Computed values

| Formula | Symmetry | System | Functional | Work function [eV] | observed |
|---|---|---|---|---|---|
| B2 AlNi | Pm$\bar{3}$m | (1 1 1)-oriented surface, half a layer of Ni termination above Al | DFT (r2SCAN) | 4.49 | AlNi (Pm-3m): work function = 4.8 eV (single crystal, (110) face) |
| tetragonal Al$_5$CoMn$_4$ | P4/mmm | (0 0 1)-oriented surface, Mn termination above Al, Mn, Al and Co | DFT (r2SCAN) | 3.74 | - |
| SrMgIn3 | I-4m2 | (112) surface, ending in In over SrMgIn | DFT (r2SCAN) | 3.81 | - |
| cubic Cu$_3$Ga$_8$Mo$_2$ | I$\bar{4}$3d | (1 1 0)-oriented surface, Ga termination above CuGa$_2$ | DFT (r2SCAN) | 4.40 | - |
| tetragonal Ga$_5$PtU | P4/mmm | (1 0 0)-oriented surface, UPtGa$_2$ termination above 3 Ga | DFT (r2SCAN) | 3.87 | - |
| tetragonal TiW$_3$ | P4/mmm | (1 1 0)-oriented surface, 2 W termination above TiW | DFT (r2SCAN) | 4.18 | - |
| SrBi3 | Pm-3m | (110) surface, ending in 2 Bi over SrBi | r2SCAN+rVV10 | 4.12 | - |
| monoclinic AgMgSn$_2$Te$_4$ | P2/m | (1 0 0)-oriented surface, half a layer of AgMg termination above 2 Te | r2SCAN+rVV10 | 4.45 | - |
| Ta2Co2AlSb | I-42d | (101) surface, ending in TaSb over Co and TaAl | DFT (r2SCAN) | 4.25 | - |
| orthorhombic AuLa | Cmcm | (1 1 0)-oriented surface, La termination above Au | DFT (r2SCAN) | 2.39 | - |
| L12 TaIr3 | Pm-3m | (100) surface, ending in TaIr over 2 Ir | DFT (r2SCAN) | 5.06 | - |
| orthorhombic CoGeV | Pnma | (0 0 1)-oriented surface, Co termination above Co | DFT (r2SCAN) | 4.45 | - |
| triclinic O$_6$OsSr$_3$ | P$\bar{1}$ | (1 0 0)-oriented surface, O termination above O and SrOs | DFT (r2SCAN) | 3.24 | - |
| tetragonal COTi$_4$ | I4$_1$md | (1 0 1)-oriented surface, Ti termination above Ti$_2$O, Ti and C | DFT (r2SCAN) | 4.03 | - |
| simple cubic BaBiO$_3$ | - | (2 1 0)-oriented surface, BiO$_2$ termination above BaO | DFT (r2SCAN) | 4.33 | - |
| BaPd2P2 | P4/mmm | (100) surface, ending in half a plane of PdP2 over BaPd | DFT (r2SCAN) | 4.36 | - |
| cubic AuPt$_4$U | F$\bar{4}$3m | (1 1 0)-oriented surface, 2 Pt termination above UPt$_2$Au | DFT (r2SCAN) | 5.04 | - |
| hexagonal BErNi$_4$ | P6/mmm | (10$\bar{1}$0)-oriented surface, Er$_2$Ni$_2$ termination above NiB | DFT (r2SCAN) | 3.95 | - |
| tetragonal AgIn$_3$Sb$_2$Te$_2$ | P$\bar{4}$m2 | (1 0 1)-oriented surface, Sb termination above In and Te | r2SCAN+rVV10 | 5.32 | - |
| Nd10Au3As8O10 | I4/m | (101) surface, ending in Au over Nd | DFT (r2SCAN) | 3.26 | - |
| BaPd3Sn2 | P6mm | (11-21) surface, ending in Ba over Pd2Sn2 | DFT (r2SCAN) | 2.77 | - |
| monoclinic Ca$_6$OZn$_2$ | P2$_1$/c | (0 1 0)-oriented surface, Ca termination above Ca and Zn | DFT (r2SCAN) | 2.63 | - |
| hcp Ag | P63/mmc | (10-11) surface, ending in Ag over Ag | DFT (r2SCAN) | 4.24 | Ag (Fm-3m): work function = 4.7 eV (mean of literature values) |
| tetragonal GaMnTi$_2$ | P4/mmm | (1 0 0)-oriented surface, half a layer of Ti termination above MnGa | DFT (r2SCAN) | 3.55 | - |